{"compound": "Sr2TaSnO6", "space_group": "P4/mmm", "system": "at 4.5 GPa", "method": "MACE-MPA-0 (machine-learned potential)", "volume [Å³/atom]": 13.4}
{"compound": "xenotime YPO4", "space_group": "I41/amd", "method": "r2SCAN", "volume [Å³/atom]": 11.9, "measured": "volume 11.94 Å³/atom (diffraction)"}
{"compound": "baddeleyite-type TiO2", "space_group": "P21/c", "method": "PET-MAD-S 1.6 (machine-learned potential)", "volume [Å³/atom]": 9.8, "measured": "volume 8.68 Å³/atom (diffraction)"}
{"compound": "rocksalt SnAs", "system": "pressurized to 2 GPa", "method": "PBE+D3(BJ)", "volume [Å³/atom]": 22.8}
{"compound": "antifluorite Na2Te", "method": "r2SCAN", "volume [Å³/atom]": 32.1, "measured": "volume 32.42 Å³/atom (diffraction)"}
{"compound": "ordered Ba0.5Sr0.5TiO3", "space_group": "P4mm", "system": "ε_biax = +1.5% in the (001) plane", "method": "rigid-ion Morse (force field)", "volume [Å³/atom]": 12.6}
{"compound": "Rb2MnF6", "space_group": "Fm-3m", "system": "ε_biax = -1.6% in the (111) plane", "method": "PET-OMat-S+D3(BJ) (machine-learned potential)", "volume [Å³/atom]": 17.2, "measured": "unstrained Rb2MnF6 (Fm-3m): volume 16.64 Å³/atom (diffraction)"}
{"compound": "monoclinic LiVO3", "space_group": "C2/c", "system": "-1.5% uniaxial strain along [001]", "method": "PET-MAD-S 1.6 (machine-learned potential)", "volume [Å³/atom]": 11.6}
{"compound": "PbSnSeTe", "space_group": "P4/mmm", "system": "ε_biax = -1% in the (001) plane", "method": "PET-OMat-S (machine-learned potential)", "volume [Å³/atom]": 31.3}
{"compound": "ordered ZnS0.5Se0.5", "space_group": "P3m1", "method": "Stillinger-Weber (force field)", "volume [Å³/atom]": 21.4}
{"compound": "AgIn2", "space_group": "R3m", "system": "pressurized to 2 GPa", "method": "PBE", "volume [Å³/atom]": 22.8, "measured": "AgIn2 (I4/mcm) at ambient pressure: volume 22.17 Å³/atom (diffraction)"}
{"compound": "Li2InHg", "space_group": "Fm-3m", "system": "pressurized to 2 GPa", "method": "PET-OMat-S (machine-learned potential)", "volume [Å³/atom]": 17.7}